Computed values

[r2SCAN+D3(BJ)] 3R-GaSe: volume = 24 Å3/atom [experiment: GaSe (P63/mmc): volume = 24.24 Å³/atom (diffraction)]
[DFT (PBE)] SnO2 (space group I-4, No. 82), (100) surface plane, 10.0 Å film: ionisation energy = 7.9 eV [experiment: SnO2 (P42/mnm): ionisation energy = 7.9 eV]
[PBE+D3(BJ)] Hg2OI (space group C2/c): average spacing between neighboring layers = 3.265 Å
[DFT (PBE)] hexagonal MnCoGe, (11-20) surface plane, 8.2 Å film: mean nearest-neighbour (NN) spacing = 2.409 Å, separation of the film's two opposite outermost atomic planes = 6.477 Å, min. internuclear distance = 2.304 Å
[r2SCAN meta-GGA] LiNbO2 (space group P63/mmc), (11-20) surface, 7.2 Å film: surface energy γ = 2.4 J m⁻²
[DFT (PBEsol)] PtNiSi2 (space group Pmc2_1, No. 26), neutral silicon-on-nickel antisite defect (SiNi), 32-atom cell: average outward displacement of the defect's nearest neighbors = 0.053 Å, maximum atomic displacement in the host lattice = 0.153 Å
[r2SCAN meta-GGA] Y2ScInN4 (space group I4/mmm, No. 139), neutral vacant yttrium site (VY), 32-atom cell, from the pure elements (remark: doubtful: it includes the strain energy of another functional's geometry): E_form = 9.8 eV
[DFT (PBE)] vacancy-ordered double perovskite Rb2SnCl6 (remark: doubtful: it includes the strain energy of another functional's geometry): E_f = -1.5 eV/atom [experiment: formation enthalpy = -1.761 eV/atom (powder, 298 K, solution calorimetry)]
[PBE+D3] LaB12 (space group Fm-3m, No. 225), (001) surface plane, 11.4 Å film: work function φ = 4.9 eV
[PET-OMat-S (machine-learned potential)] Li4PtPdGa2 (space group R3m, No. 160), neutral vacant gallium site (VGa) (8-fold site), 32-atom cell, from the pure elements: E_form = 1.6 eV
[r2SCAN+rVV10] W (space group Im-3m), (111) surface, 10.0 Å film: theoretical electronic band gap = 0.0 eV [experiment: bulk W (Im-3m): band gap = 0 eV (a metal, no gap)]
[DFT (PBE)] SiGe7 (space group P-43m, No. 215): unit-cell parameter a = 5.727 Å
[DFT (PBEsol)] Au5Sn (space group R32), neutral Au vacancy (next to 10 Au and 2 Sn), 24-atom cell (remark: doubtful: the k-mesh, or the interpolation on it, may be too coarse): N(E) within ~0.4 eV of E_F = 0.310 states/eV per atom
[revPBE] Heusler MnCo2Si, (110) surface plane, 7.8 Å film: net magnetic moment μ = 1.1 Bohr magnetons per atom
[PET-OMat-S (machine-learned potential)] Ta3NbS7Se (space group P3m1, No. 156), selenium-site chlorine (ClSe), 1 in 4 (remark: doubtful: it includes the strain energy of another functional's geometry): ΔE_sub = -1.1 eV
[DFT (PBE)] InAlAsP (space group P3m1, No. 156), (11-20) surface plane, 8.2 Å film: ionisation energy = 5.4 eV
[r2SCAN+D3(BJ)] WHfSe2Te2 (space group P-6m2, No. 187), tellurium-site bismuth (BiTe), 1 in 8 (remark: doubtful: the cell's symmetry or starting geometry may have kept it from a lower structure): N(E) within ~0.4 eV of E_F = 0.438 states/eV per atom
[DFT (PBEsol)] RuNi2Si6 (space group I4/mmm, No. 139), (100) surface plane, 5.8 Å film (remark: doubtful: it includes the strain energy of another functional's geometry): surface energy γ = 1.6 J m⁻²
[DFT (PBEsol)] InCu3O2 (space group R-3m, No. 166): volume = 15 Å3/atom
[DFT (PBEsol)] Fe2PtNi (space group Pmmm, No. 47): volume = 12 Å3/atom
[MACE-MPA-0 (machine-learned potential)] Ba2LaCu2TlO7 (space group Pmm2, No. 25), neutral vacant copper site (VCu), 26-atom cell, from the pure elements: E_form = 1.0 eV
[DFT (PBEsol)] K2HgAs (space group P6_3/mmc, No. 194), (10-10) surface plane, 4.5 Å film (remark: doubtful): work function φ = 1.3 eV
[DFT (PBEsol)] InGaAu2S6 (space group P1, No. 1): conduction-band effective mass = 0.77 m₀
[rev-vdW-DF2] WMoSi4 (space group Cmme, No. 67), (110) surface plane, 3.9 Å film: N(E) within ~0.2 eV of E_F = 0.623 states/eV per atom